Computed values

| Compound | Symmetry | System | Method | Remark | Result | measured |
|---|---|---|---|---|---|---|
| SbSeBr | P6₃mc | - | QSGW | - | theoretical smallest direct gap 1.896 eV | - |
| Al₅Sc₃ | Cmmm | - | DFT-LDA | doubtful: it includes the strain energy of another functional's geometry | energy of formation -0.46 eV/atom | - |
| Co₅Pd₄Ni | P3m1 | - | DFT (PBEsol) | - | volume 12.3 Å³/atom | - |
| TiTaO₄ | P2/c | - | DFT (PBEsol) | - | volume 11.0 Å³/atom | - |
| CP₂OSe₂ | P2₁2₁2₁ | - | rev-vdW-DF2 | - | energy of formation 0.45 eV/atom | - |
| Ni₂PdSn₄ | R3̄m | - | r2SCAN meta-GGA | - | density of states within about 0.2 eV of the Fermi level 0.331 states/eV per atom | - |
| Ca₂TiO₃F₂ | P4/nmm | - | r2SCAN meta-GGA | - | volume 12.8 Å³/atom | - |
| Ni₂C | P4₂/mnm | - | r2SCAN meta-GGA | - | volume 9.5 Å³/atom | - |
| Mo₂IrO₆ | P3̄m1 | at 10 GPa | r2SCAN meta-GGA | not the ground state | change in volume -3.110 % | - |
| V₃Rh₂Pt | P4/mmm | - | MS-PBEl | - | density of states within about 0.2 eV of the Fermi level 0.951 states/eV per atom | - |
| PuSb | Fm-3m | - | r2SCAN meta-GGA | - | net moment 2.51 μB/atom | saturation moment per atom = 0.335 μB (magnetization along the easy [100] axis) |
| InBi | P4/nmm | +1% uniaxial strain along [110] | r2SCAN meta-GGA | - | energy relative to the unstrained cell 0.367 meV/atom; uniaxial stress, positive in tension 0.340 GPa | - |
| FePtPd₃Ir₃ | Pmm2 | spins parallel | PBEsol+SOC | - | density of states within about 0.4 eV of the Fermi level 1.152 states/eV per atom; largest spin moment on one atom 2.844 μB; largest orbital moment on one atom, in size 0.110 μB | - |
| AgAsF₄ | Pmn2₁ | - | AM05 | doubtful | hole mass (harmonic mean over directions) 4.342 m_e | - |
| HfNbZr₂Ti₄As₄ | Amm2 | - | rMS-RPBEl | doubtful: it includes the strain energy of another functional's geometry | energy of formation -0.93 eV/atom | - |
| C₁₂H₂₀CoN₂O₁₂ | C2/m | - | HLE16 | - | largest spin moment on one atom 2.696 μB | - |
| C4H11NO2 | P21/c | at 1.5 GPa | CHGNet 0.3.0+D3(BJ) (machine-learned potential) | without LO-TO splitting | top optical phonon 3383 cm-1 | - |
| BaFeCoP₂ | C2 | - | SevenNet-l3i5 (machine-learned potential) | - | volume 18.0 Å³/atom | - |
| Sc4SiO8 | C2/m | - | DFT (PBEsol) | - | theoretical smallest direct gap 3.630 eV | - |
| BaPbPCl | R3m | - | HSE06 hybrid DFT | - | theoretical smallest direct gap 1.935 eV | - |
| Li₂HgSiSe₃Te | Cc | - | rVV10 | - | hole mass (harmonic mean over directions) 0.576 m_e | - |
| Co₃CuNi₄ | P2/m | - | r2SCAN meta-GGA | - | net moment 1.04 μB/atom | - |
| Nb2TaSiGe5 | C2 | - | r2SCAN meta-GGA | - | density of states within about 0.2 eV of the Fermi level 0.356 states/eV per atom; shear modulus (Hill average) 122.3 GPa; Young's modulus (Hill average) 293.2 GPa; Poisson's ratio (Hill average) 0.199; longitudinal speed of sound in a polycrystal 6.071 km/s; transverse speed of sound in a polycrystal 3.722 km/s | - |
| B4 ZnO | - | - | r2SCAN meta-GGA | - | volume 11.9 Å³/atom | volume = 11.80 Å³/atom (diffraction) |
| LuMnAl | Imma | - | DFT (PBEsol) | - | volume 17.1 Å³/atom | - |
| CaK₂Se₂ | P3̄m1 | +0.8% biaxial strain in the (10-10) plane | r2SCAN meta-GGA | doubtful | hole mass (harmonic mean over directions) 2.554 m_e | - |
| Sr4La4Sb3As | Amm2 | - | MACE-MPA-0 (machine-learned potential) | - | energy of formation -0.88 eV/atom | - |
| TaPt2Pd | Pmmn | +1.6% biaxial strain in the (001) plane | r2SCAN meta-GGA | - | lattice constant a 4.650 Å; lattice constant b 5.649 Å; lattice constant c 4.804 Å; density 17.83 g/cm³; mean distance to the nearest neighbour 2.751 Å; shortest distance from Ta to its first shell of neighbours 2.747 Å | - |
| CsCaSbCl₆ | P312 | - | MACE-MPA-0 (machine-learned potential) | - | volume 39.5 Å³/atom | - |
| Tl₄CdHgS₄ | P2/m | - | DFT (PBEsol) | - | mean electron mass 0.30 m_e | - |
| CsRbPdSe₂ | C2/m | C2/m order with 36% unlike pairs | r2SCAN meta-GGA | - | energy relative to the C2/m order with 71% unlike pairs -4.450 meV/atom | - |
| CTe₂ | P4₂/mnm | - | HSE06+D3 | - | theoretical smallest direct gap 2.367 eV | - |